Formula  Symmetry  Case  Functional  Volume [Å³ per atom]  measured
Ag2 Al1 F6 Na1  R-3  -  WC  12.6  -
As1 S3 Zn1  C2/m  -  r2SCAN+rVV10+SOC  20.8  -
antiperovskite Ca3SnO  Pm-3m  under uniaxial strain of -4.5% in the [111] direction  HSE06  21.8  unstrained Ca3SnO (Pm-3m): volume 22.59 Å³/atom (diffraction)
Se2 Sn1 Zn1  P63mc  -  r2SCAN+rVV10  27.4  -
MnCr2Se4  P-1  -3% biaxial strain in the (001) plane  r²SCAN  19.6  -
Hf2Se3Te  Cm  -  r2SCAN+D3(BJ)  26.9  -
Ca1 O4 Zn3  R-3m  -  r²SCAN  10.7  -
C1 Si5  I-4m2  at p = 5 GPa  MEAM (force field)  16.1  -